At the DFT (LDA) level, neutral V_Se (site 3 of 4) in TlSbSe2 (space group P1) (32-atom supercell, referenced to the pure elements) (remark: doubtful: it includes the strain energy of another functional's geometry) shows a formation energy of 1.50 eV.
According to DFT (r2SCAN), a (100)-oriented surface of Ca3Pd (space group Pnma) (7.7 Å thick layer) has a vacuum work function of 2.61 eV.
According to MACE-MPA-0 (machine-learned potential), Mg4FeRh5 (space group P4/mmm) has a C44 of 75.24 GPa, a polycrystalline Poisson's ratio ν (Hill average) of 0.282, a polycrystalline P-wave velocity of 5.314 km/s, a transverse elastic wave velocity in the polycrystal of 2.928 km/s and a Debye temperature from elastic constants of 393.8 K.
At the TM level, neutral Al_i in In4GaAl3N8 (space group Pm) (32-atom supercell, referenced to the pure elements) (remark: doubtful: it includes the strain energy of another functional's geometry) shows a formation energy of 3.16 eV.
At the MACE-MPA-0 (machine-learned potential) level, fluorite-type platinum dialuminide shows a volume of 17.4 Å³ per atom. As measured, it has a volume of 17.20 Å³/atom (diffraction).
At the PET-OMat-S (machine-learned potential) level, Na3VBr6 (space group C2) shows an E_form of -1.41 eV atom⁻¹.
According to r2SCAN+SOC, a (110)-oriented surface of Ag2Cu7 (space group I4/mmm) (7.7 Å thick layer) has a vacuum work function of 4.50 eV.
According to HSE12+SOC, the (11-20) surface of Nb3VN4 (space group P3m1) (4.7 Å film) (remark: doubtful: it includes the strain energy of another functional's geometry) has a surface energy γ of 1.21 J m⁻².
At the DFT (PBEsol) level, a neutral Mg vacancy in SrMgAl3 (space group I-4m2) (45-atom cell) shows a D(E) averaged from about 0.4 eV below to about 0.4 eV above E_F of 0.343 states/eV per atom.
At the hybrid DFT (HSE06) level, neutral V_Pd in BaPdBiSb (space group P21/m) (32-atom supercell, referenced to the pure elements) (remark: doubtful: it includes the strain energy of another functional's geometry) shows a formation energy of 1.27 eV.
According to HSE06@PBE, a (100)-oriented surface of Zn3SSeTe (space group Imm2) (4.0 Å thick layer) has an E_vac − E_VBM of 5.80 eV.
At the DFT (r2SCAN) level, Cu2Ga2STe3 (space group C2) shows an a of 12.94 Å, a b-axis lattice constant of 5.869 Å and a cell length c of 5.851 Å.
According to DFT (r2SCAN), K2Cu2SiC3 (space group I4mm) has an E_form of 0.42 eV atom⁻¹.
According to HSE12s+SOC, the (10-10) surface of ReO3 (space group P6/mmm) (9.3 Å film) has a D(E) averaged from about 0.2 eV below to about 0.2 eV above E_F of 0.192 states/eV per atom.
According to r2SCAN+D3(BJ)-ATM, a (100)-oriented surface of RbICl (space group P-1) (9.1 Å thick layer) has an EA of 3.32 eV.
According to PET-OMAD-S (machine-learned potential), the (010) surface of BeZnS2 (space group Pmc21) (12.5 Å film) has a surface energy γ of 0.57 J m⁻².